## Zr2Al (#140), (001) biaxial strain, ε = +1%
r2SCAN results
calculated band gap: 0.00 eV
experiment: unstrained Zr2Al (phase not stated): band gap = 0 eV (metallic, no gap)

## TaPO (#14)
AM05 results
electronic DOS in a window of about ±0.4 eV centered on the Fermi energy: 0.367 states/eV per atom

## rhombohedral bismuth triselenide
PBE+D3 results
calculated band gap: 0.22 eV
experiment: band gap = 0.28 eV (tetradymite type)

## AlB7P8 (Pmm2), at 2 GPa
r2SCAN+D3(BJ) results
calculated smallest direct gap: 0.670 eV

## TaSi2CGe2 (#44)
PBE results
volume per atom: 18.1 Å^3/atom

## Na2Re2NiO7 (#63)
r2SCAN results
maximum atom-resolved spin moment: 1.590 μB

## magnesium dichloride (#136)
GW (G₀W₀@PBE) results
calculated band gap: 7.20 eV
experiment: MgCl2 (R-3m): band gap = 9.2 eV

## hcp elemental silver
PBEsol results
a: 2.849 Å
lattice parameter c: 4.736 Å
density ρ: 10.76 g/cm^3
mean nearest-neighbour distance: 2.849 Å
experiment: a = 2.93, c = 4.79 Å (diffraction); Ag (Fm-3m): density = 10.49 g/cm³ (at STP)

## PtVGeSi (Pm), +3% biaxial strain in the (001) plane
LDA results
calculated band gap: 0.00 eV

## Zn3O2S (#44), pressure: 3 GPa
LDA results
CBM effective mass: 0.16 m_0

## ordered Si0.5Ge0.5 (#164), (0001) biaxial strain, ε = +3%
PBE results
volume per atom: 23.2 Å^3/atom

## AuAg (#187)
revPBE results
ΔHf: -0.04 eV/atom
experiment: Ag0.5Au0.5 (alloy, Fm-3m): formation enthalpy = -0.0412 eV/atom (solid solution)

## chromium(III) arsenate (#63)
SevenNet-0 (machine-learned potential) results
remark: not the ground state
wavenumber of the lowest-lying optical phonon at the Brillouin zone centre (negative if imaginary): 125.8 cm-1

## HfNb2MoN4 (P2/m), +2% biaxial strain in the (001) plane
PBEsol results
a: 5.138 Å
b: 2.984 Å
lattice parameter c: 5.724 Å
density ρ: 9.771 g/cm^3
mean nearest-neighbour distance: 2.224 Å
min. Nb–1NN distance: 2.226 Å

## Ag3AuS2 (Ibam)
PBE+D3(BJ) results
remark: doubtful: it includes the strain energy of another functional's geometry
ΔHf: 0.07 eV/atom

## half-Heusler NbRuSb (F-43m)
PET-OMat-S+D3(BJ) (machine-learned potential) results
aggregate compressional wave velocity VP: 5.527 km s⁻¹
transverse acoustic velocity vT in polycrystalline form: 2.712 km s⁻¹
Debye characteristic temperature from elastic data: 338.4 K

## Ti2W5 (#69)
EAM (force field) results
volume per atom: 16.4 Å^3/atom

## SnSSe (#44)
PBE+D3(BJ) results
ΔHf: -0.20 eV/atom

## BiSbS3 (#5), (100) biaxial strain, ε = +1.2%
PBE results
volume per atom: 29.3 Å^3/atom

## ordered W0.5Mo0.5N (#156), (0001) biaxial strain, ε = +2.4%
PBE results
a: 3.005 Å
lattice parameter c: 18.70 Å
density ρ: 10.48 g/cm^3
mean nearest-neighbour distance: 1.984 Å
min. Mo–1NN distance: 1.975 Å
first-shell Mo bond distance (max.): 2.067 Å

## normal spinel Zn2SnO4 (Fd-3m)
PBE results
CBM effective mass: 0.16 m_0
experiment: electron mass = 0.23 m_e

## PbAs2O6 (#162), pressure: 5 GPa
HSE06 results
calculated smallest direct gap: 4.080 eV

## caesium silver indium chloride double perovskite, (001) biaxial strain, ε = +1.5%
PBE0@PBE results
calculated smallest direct gap: 2.926 eV

## BaNdV2O5 (#123)
r2SCAN+rVV10 results
remark: doubtful: it includes the strain energy of another functional's geometry
ΔHf: -3.03 eV/atom

## 1T-platinum(IV) sulfide
LDA results
volume per atom: 16.6 Å^3/atom
experiment: volume = 18.26 Å³/atom (diffraction)

## Sc2PCl3 (#123)
MACE-MPA-0 (machine-learned potential) results
single-crystal elastic constant C44: 17.00 GPa
νH: 0.251
aggregate compressional wave velocity VP: 6.028 km s⁻¹
transverse acoustic velocity vT in polycrystalline form: 3.477 km s⁻¹
Debye characteristic temperature from elastic data: 402.5 K

## Pt2Ni3Cu5 (#12), uniaxial strain ∥ [100]: +1.5%
PBE results
E(ε) − E(0): 1.761 meV per atom
uniaxial stress σ (positive in tension): 2.965 GPa

## Ga7AlN8 (P3m1)
PW91 results
calculated band gap: 2.22 eV

## NbPtAl2 (#26)
PBEsol results
electronic DOS in a window of about ±0.2 eV centered on the Fermi energy: 0.544 states/eV per atom

## L12 PdCu3, (111) biaxial strain, ε = +2%
r2SCAN+SOC results
volume per atom: 12.7 Å^3/atom
experiment: unstrained PdCu3 (Pm-3m): volume = 12.56 Å³/atom (diffraction)

## ordered HgS0.2Se0.4Te0.4 (#44), in the Cd5SSe2Te2 lattice
PBE0 results
remark: doubtful: the k-points may have missed a band edge, or a crossing of bands
calculated band gap: 0.22 eV

## InGaSb2 (P3m1)
PBE results
wavenumber of the lowest-lying optical phonon at the Brillouin zone centre (negative if imaginary): 58.77 cm-1